{"compound": "protoenstatite (magnesium metasilicate)", "method": "Meep, on r2SCAN with the gap of HSE06", "wire-grid extinction ratio at 193 nm [dB]": 0.1, "wire-grid transmittance at 193 nm [%]": 97}
{"compound": "MgHg2Te3", "space_group": "Cc", "method": "HSE06 with spin-orbit coupling", "calculated band gap [eV]": 0.76}
{"compound": "Li2BeI4", "space_group": "Pnma", "method": "HSE06", "calculated band gap [eV]": 5.05}
{"compound": "VO (vanadium monoxide)", "space_group": "Pmmn", "system": "(101) face", "method": "r2SCAN+U", "surface energy [J/m²]": 1.37}
{"compound": "Ba2OTe", "space_group": "P4/nmm", "method": "HSEsol", "remark": "without LO-TO splitting", "highest zone-center phonon [cm⁻¹]": 317}
{"compound": "Lu6CoBi2", "space_group": "P-62m", "method": "PBEsol", "formation energy [eV per atom]": -0.46}
{"compound": "Dy6Mn23", "space_group": "Fm-3m", "method": "r2SCAN", "shear modulus [GPa]": 60, "Young's modulus [GPa]": 139}
{"compound": "CrCoB3", "space_group": "Cmcm", "method": "r2SCAN", "largest atomic moment [μB]": 1.68, "magnetisation [T]": 0.00, "size of the spin polarisation at Fermi level [%]": 0.00, "lead of parallel spins over the best other order [meV per magnetic atom]": -34}
{"compound": "Sr8Bi5Cl", "space_group": "I-4", "method": "r2SCAN+rVV10", "magnetic moment [μB per atom]": 0.00}
{"compound": "Th2Cu7Al3", "space_group": "P2/m", "method": "r2SCAN", "magnetic moment [μB per atom]": 0.00}
{"compound": "MgHg2CdTe4", "space_group": "I-42m", "method": "r2SCAN+rVV10", "volume [Å³ per atom]": 34.3}
{"compound": "Sc5MgIn2", "space_group": "P4/mmm", "system": "(100) face", "method": "r2SCAN", "surface energy [J/m²]": 1.21}
{"compound": "FeVMoO7", "space_group": "P-1", "method": "r2SCAN+U+rVV10", "remark": "without LO-TO splitting", "highest zone-center phonon [cm⁻¹]": 998, "experiment": "highest zone-centre phonon 979 cm⁻¹ (powder, FT-Raman spectroscopy)"}
{"compound": "CaCd2Te3", "space_group": "Cc", "method": "strained cells' levels (r2SCAN, without spin-orbit coupling)", "electrons' deformation potential [eV]": 3.7}
{"compound": "Ba2HfO4", "space_group": "I4/mmm", "system": "gap: HSE06, wavelength: 589, thickness: 500", "method": "r2SCAN", "calculated Kane energy of the transition across the least direct gap [eV]": 0.51}
{"compound": "Bi3GaS6", "space_group": "Cmc21", "method": "AMSET without the carriers' screening of phonons (r2SCAN's bands fitted to HSE06's, with spin-orbit coupling)", "share of polar phonons in the pure crystal's scattering of holes at 900 K [%]": 93, "ratio of the best axis's peak power factor with holes at 900 K by AMSET to the worst axis's at that doping": 3.3, "peak power factor with holes at 900 K by AMSET along the best axis [μW/(cm K²)]": 7.7, "conductivity with 10¹⁹ holes per cm³ at 900 K by AMSET [S/cm]": 1, "mobility with 10¹⁹ holes per cm³ at 900 K by AMSET [cm²/(V s)]": 1}